First-principles data

According to GFN1-xTB (tight binding), orthorhombic Ge2Si11C in Imm2 (+0.8% biaxial strain parallel to (100)) has a calculated band gap of 0.20 eV.

At the TASK level, α-SrSiO3 (ε_biax = -1.5% in the (010) plane, all other strains zero) shows a calculated band gap of 7.51 eV.

At the PBEsol level, AgErS2 in R-3m shows a calculated band gap of 0.00 eV.

According to LDA (VWN), rhombohedral LiCa2AgCl6 in R3 has a calculated band gap of 3.40 eV.

According to vdW-DF2, Fe2AlGe in P4/mmm (P4/mmm order with 67% unlike pairs) has a calculated band gap of 0.00 eV.

According to PBEsol, trigonal InGa5P2Bi4 in P3m1 has a calculated band gap of 0.00 eV.

According to HSE06, cubic MgTaRuAu in F-43m (fixed MgTaRuIr cell) has a calculated band gap of 0.00 eV.

According to HSE06+D3(BJ), C28H26N4S4 in P-1 (at 4.5 GPa) (remark: doubtful: the cell isn't fully relaxed) has a calculated band gap of 1.06 eV.

According to DSH, cubic AgRa2ReO6 in Fm-3m has a calculated band gap of 3.22 eV.

At the optPBE-vdW level, rutile GeO2 in P42/mnm shows a calculated band gap of 1.19 eV. When GeO2 (P42/mnm) is measured, the band gap is 4.68 eV (rutile, 10 K, optical absorption).

According to r²SCAN, tetragonal VCrPt6 in P4/mmm has a calculated band gap of 0.00 eV.

At the LDA level, CoRu5Sn6 in C2/m (-1.2% biaxial strain in the (001) plane) shows a calculated band gap of 0.00 eV.